Formula	Symmetry	measured	Theory	Atomic volume [Å³ per atom]
Pt2TeCl6	P-1	-	r²SCAN+D4	26.8
Cs3PdPb5Te	P21/m	-	r²SCAN+rVV10	40.9
Rb2BaAs2	#194	-	DFT-HSE06	41.5
ordered In0.2Al0.8P	#5	-	r²SCANh	21.4
ScPdSn	#189	-	DFT-r2SCAN	19.4
AgAuP2O6	#5	-	DFT-PBE	21.6
Te2Br	#59	Te2Br (Pnma): volume 31.98 Å³/atom (diffraction)	DFT-r2SCAN	39.7
La2MgHfO6	#225	-	DFT-PBE	13.2
ClO2F3	#44	-	r²SCAN+rVV10	15.4
LiRaAs	#194	-	r²SCAN+rVV10	29.0
CrWF6	#148	-	DFT-r2SCAN	12.7
Co6RhPt	#187	-	DFT-r2SCAN	11.8